Calculated properties

When Sn2Pb2SSe3 (space group P3m1) (at 4.5 GPa) is calculated with TASK, the calculated band gap is 1.13 eV. We ran HSE06+D3 on osmium tetrachloride (space group #65) (+1% (001) biaxial strain) and found that its calculated band gap is 2.11 eV. When Sn3Si5C8 (space group #156) is calculated with HSE06, the calculated band gap is 0.00 eV. When In5Al3P4Sb4 (space group #160) is calculated with HSE06, the calculated band gap is 0.23 eV. In experiments on RuO2 (P42/mnm), the band gap is 0 eV (rutile, metallic, no gap). When rutile ruthenium dioxide is calculated with LDA, the calculated band gap is 0.00 eV. When unstrained BaNb2O6 (C2221) is measured, the band gap is 3.77 eV (powder, diffuse reflectance). When barium metaniobate (space group #51) (-1.6% (010) biaxial strain) is calculated with TPSSh, the calculated band gap is 2.81 eV. As measured, In3GaAs4 (alloy, F-43m) at ambient pressure has a band gap of 0.57 eV (13 K, photoluminescence). We ran HSE06 on In3GaAs4 (space group I4/mmm) (at 0.5 GPa) and found that its calculated band gap is 0.00 eV. When C7H8O2Te (space group #2) (ε_[010] = +1.5%, uniaxial) is calculated with HSE06+D3, the calculated band gap is 3.01 eV. We ran DSH on MgCd2HgTe4 (space group #156) (30% unlike-species pairs, P3m1 ordering) and found that its calculated band gap is 1.19 eV. We ran HISS on Ce3Ni2B2N3 (space group #139) and found that its calculated band gap is 0.00 eV. Experiment gives unstrained GdNbO4 (monoclinic fergusonite, C2/c) a band gap of 4.93 eV (powder, UV-vis diffuse reflectance). When scheelite gadolinium niobate (+2.4% (001) biaxial strain, out-of-plane dimension fixed) is calculated with PBEsol, the calculated band gap is 3.27 eV. We ran HSE06 on Pb4CdTe5 (space group #12) (at the lattice parameters of Pb4ZnTe5) and found that its calculated band gap is 0.67 eV. We ran r2SCAN on CaAs (space group #189) (uniaxially strained by +1% along [0001], zero transverse strain) (remark: doubtful: the gap is so narrow that the bands may be crossed or inverted) and found that its calculated band gap is 0.05 eV. We ran DD-r²SCANH on CFN (space group Pmmn) (at 1.5 GPa) and found that its calculated band gap is 10.25 eV. We ran DD-RSH-CAM on BaLaPSe (space group #160) (at the lattice parameters of SrLaPSe) and found that its calculated band gap is 1.39 eV. We ran HSE06 on NiAuPd3Ag (space group #187) and found that its calculated band gap is 0.00 eV. When HfWMn4 (space group #164) is calculated with vdW-DF3-opt1, the calculated band gap is 0.00 eV. We ran PBEsol on NbMoRuCo (space group F-43m) (+2.4% uniaxial strain along [111]) and found that its calculated band gap is 0.00 eV. We ran PBEsol on YAg2In2 (space group I4/mmm) and found that its calculated band gap is 0.00 eV. We ran r²SCAN+rVV10 on Mg2HfAsO6 (space group #146) and found that its calculated band gap is 0.00 eV. When TiSiGe (space group #38) (-0.75% (010) biaxial strain) is calculated with PBEsol, the calculated band gap is 0.00 eV. When unstrained AgAlSe2 (I-42d) is measured, the band gap is 2.55 eV. We ran HSE03 on chalcopyrite silver aluminum selenide (ε_[001] = +0.5%, uniaxial) and found that its calculated band gap is 2.12 eV. We ran PBEsol+DMFT on FeCo3N (space group Pm-3m) (+1.2% uniaxial strain along [110]) and found that its calculated band gap is 0.00 eV. When unstrained Gd2Sn2O7 (Fd-3m) is measured, the band gap is 4.9 eV (experimental value quoted from Pei et al.). We ran HSE06 on Gd2Sn2O7 (space group Fd-3m) (+3.6% shear strain between [110] and [001]) and found that its calculated band gap is 4.43 eV.